gaseous SbCl2(OEt), name: dichloro(ethoxo)antimony by ωB97M-V without VV10//ωB97X-D3(BJ) -> net dipole moment 1.61 D
Sc-doped wurtzite GaN with Sc on 25% of cation sites, (0001) film at -2% biaxial strain, one quasi-random Ga36Sc12N48 cell by DFT-LDA (remark: the same calculation in r2SCAN+rVV10 missed its lab check) -> high-frequency relative permittivity ε_∞ perpendicular to c 5.97, electronic dielectric constant along [0001] 6.21
Heusler SnPd₂Lu by RPBE -> lattice parameter a 6.792 Å [experiment: a = 6.645 Å (diffraction)]
gallium arsenide, As-on-Ga antisite defect, charge +1, spin 1/2, about Td symmetry, nucleus: As with 3 Ga at 2.47 to 2.48 Å and 1 As at 2.54 Å, with the most spin, mean of 4 alike by DD-PBE0 on HSE06 geometries -> arsenic-75 quadrupolar coupling constant C_Q 123 MHz, atomic spin population (Voronoi partitioning) 0.151 electrons
hexagonal Hf₅Si₃ (space group P6₃/mcm), r2SCAN structure by r2SCAN meta-GGA -> Fermi velocity averaged over the Fermi surface 4.40 ×10⁵ m/s
one Cu adatom on the W(110) surface biaxially compressed by 1.5% by transition-state theory on RPBE with r²SCAN+rVV10's prefactor (remark: not checked against measurements) -> single-path hopping rate in the most favourable direction at 25 °C 5.3e+07 s⁻¹, single-path hopping rate in the most favourable direction at 100 °C 3.8e+08 s⁻¹, single-path hopping rate in the most favourable direction at 250 °C 3.6e+09 s⁻¹, single-path hopping rate in the most favourable direction at 400 °C 1.2e+10 s⁻¹
rutile cell of 16 TiO₂ formula units with substitution of 1 Ba for Ti and 2 F for O, lowest arrangement found, stress-free, space group P1, the ideal rutile cell's axes a ≤ b by DFT-LDA (remark: not checked against measurements; the rutile cell is partly reconstructed; the rutile cell can't hold a distortion that may lower it; the cell is polar, so this may be a frozen ferroelectric's response; undoped rutile TiO2 comes out much too soft; includes local shifts around the defects) -> point-charge polarization with formal ionic charges 12.5 μC/cm²
Al2O3 on In0.5Ga0.5As(110), model's 6 As atoms bonded to two Ga and one In in the In0.5Ga0.5As in a stack by PBEsol on HSE06 geometries (remark: atoms' shifts narrowly missed their lab check; one small model of the interface; the alloy is an ordered stand-in) -> mean initial-state As 3d binding energy shift relative to the average in the In₀.₅Ga₀.₅As interior -0.34 eV, lowest initial-state contribution to the arsenic 3d chemical shift from the mean peak position inside the In₀.₅Ga₀.₅As -0.60 eV, maximum initial-state As 3d binding energy shift relative to the average line inside the In₀.₅Ga₀.₅As -0.18 eV